Computed values

compound & symmetry & case & lab value & method & remark & result \\
\hline
zinc-blende GaP & F-43m & (110) surface, 9.6 Å film & bulk GaP (F-43m): smallest direct gap = 2.77 eV (E0 transition) & HSE06@PBE & - & calculated smallest direct gap 2.376 eV \\
H2KNaSSe & Pm, #6 & - & - & PET-OMat-S+D3(BJ) (machine-learned potential) & - & average volume per atom 21.2 Å^3/atom \\
CuSc intermetallic & Cmcm, #63 & (010) slab, 4.9-Å-thick slab & - & DFT (PBE) & - & work function Φ 3.48 eV \\
YAl2InN4 & P2/m & - & - & DFT (PBEsol) & - & direction-averaged hole mass m_h (harmonic mean) 0.547 m₀ \\
spinel trinickel tetrasulfide & - & point defect S_i^×, simulation box of 28 atoms & - & DFT (PBE) & - & density of electronic states g(E) within roughly 0.4 eV on either side of the Fermi level 0.587 states/eV per atom \\
PbSSeSn(11-20) surface & R3m, #160 & 4.3-Å-thick slab & - & DFT (PBE) & - & calculated band-gap energy 1.39 eV \\
CaBi2 intermetallic & Cmcm, #63 & (001) slab, 9.1-Å-thick slab & - & r2SCAN meta-GGA & - & mean nearest-neighbour distance 3.125 Å; height difference between the highest and lowest nuclei in the film 6.936 Å; separation of the closest pair of atoms 3.013 Å \\
silver rhenium technetium oxide Ag2ReTcO8 & I-4, #82 & - & - & HSE06 hybrid DFT & - & calculated widest band gap in the vicinity of the Fermi level 3.054 eV; calculated E_LUMO − E_HOMO 3.054 eV \\
lead bromide & Cmce, #64 & free-standing 2D crystal, 2-layer stack & bulk PbBr2 (Pnma): band gap = 4.23 eV (from exciton spectrum) & r2SCAN+rVV10 & - & calculated smallest direct gap 3.210 eV \\
hexagonal lutetium oxide(0001) surface & - & 11.4-Å-thick slab & - & MACE-MPA-0+D3(BJ) (machine-learned potential) & - & specific surface energy 1.05 J/m2 \\
As4Ga3In3P2 & Pm, #6 & point defect Si_P (next to 1 Ga and 3 In), 1 in every 4 substituted & - & vdW-DF-C09 & doubtful: it includes the strain energy of another functional's geometry & substitution energy 1.42 eV \\
sodium lithium gallium telluride NaLiGa2Te4 & I-4, #82 & - & - & DFT (PBE) & - & average volume per atom 33.3 Å^3/atom \\
FeB-type hafnium monosilicide & - & point defect Si_Hf^×, Si-rich limit, 32-atom supercell & - & LAK & doubtful: it includes the strain energy of another functional's geometry & E_form 3.13 eV \\
gold lead phosphide Au2PbP2 & Cmcm, #63 & point defect Sn_P, 1 in every 12 substituted & - & DFT (PBEsol) & doubtful: it includes the strain energy of another functional's geometry & substitution energy 1.05 eV \\
orthorhombic bismuth selenide(001) surface & - & 22.9-Å-thick slab & - & vdW-DF2 & doubtful: it includes the strain energy of another functional's geometry & specific surface energy 0.29 J/m2 \\
ordered Hf0.25Zr0.75O2 & P-4m2, #115 & point defect Y_Zr (site 1 of 2), Y doping level: 16.7% & - & DFT (PBE) & doubtful & total spin moment per cell 0.998 μB \\
magnesium titanate & C2/m, #12 & point defect P_O (3-fold site), 1 in every 18 substituted & - & DFT (PBE) & - & total spin moment per cell 1 μB; highest spin moment of any atom 0.349 μB \\
GeSSeSn & R3m, #160 & - & - & DFT (PBEsol) & - & calculated E_LUMO − E_HOMO 0.177 eV \\
rock-salt CaO & Fm-3m & - & volume = 13.97 Å³/atom (293 K, diffraction) & MACE-MPA-0 (machine-learned potential) & - & average volume per atom 14.1 Å^3/atom \\
LaYAl4 intermetallic & F-43m, #216 & point defect Zr_La, 1 in every 4 substituted & - & PET-OMat-S (machine-learned potential) & - & substitution energy 0.19 eV \\
sodium hexafluorophosphate & Fm-3m, #225 & - & - & DFT (PBEsol) & - & calculated band-gap energy 7.23 eV \\
InS & - & sheet & - & LAK & - & conduction band minimum below the vacuum level 4.18 eV \\
SbSe3(100) surface & P4/mmm, #123 & 8.7-Å-thick slab & - & r2SCAN meta-GGA & - & work function Φ 4.61 eV \\
titanium monosilicide(010) surface & Cmmm, #65 & 6.3-Å-thick slab & - & r2SCAN meta-GGA & - & density of electronic states g(E) within roughly 0.2 eV on either side of the Fermi level 0.660 states/eV per atom \\
COTi2(11-20) surface & R-3m, #166 & 7.5-Å-thick slab & - & DFT-LDA & - & specific surface energy 3.20 J/m2 \\
In7PAs6 & R3 & - & - & r2SCAN meta-GGA & - & lattice parameter along the a axis 11.37 Å; cell length c 10.53 Å \\
ordered Ta1.5Nb0.5O5 & Amm2, #38 & point defect As_O (site 3 of 6), 1 in every 20 substituted & - & DFT (PBEsol) & - & substitution energy 5.89 eV \\
BiSbTe3 & R3m, #160 & free-standing 2D crystal, 2-layer stack & - & PBE+D3(BJ) & - & cleaving energy 0.47 J/m2 \\
rutile tin dioxide & - & - & band gap = 3.6 eV (bulk) & HSEsol & - & calculated band-gap energy 2.67 eV \\
rubidium yttrium fluoride RbYF4 & R-3m, #166 & point defect Lu_Y, 1 in every 4 substituted & - & DFT (PBEsol) & - & lattice parameter along the a axis 3.967 Å; cell length c 21.77 Å; mean distance between the dopant and its 8 nearest neighbours 2.248 Å; volumetric strain based on volume per atom -1.261 % \\
MgYTl intermetallic & P-62m, #189 & (10-10) slab, 19.6-Å-thick slab & - & r2SCAN meta-GGA & - & work function Φ 3.50 eV \\
AgInSn intermetallic & P3m1, #156 & (11-20) slab, 5.0-Å-thick slab & - & DFT-LDA & - & work function Φ 4.26 eV \\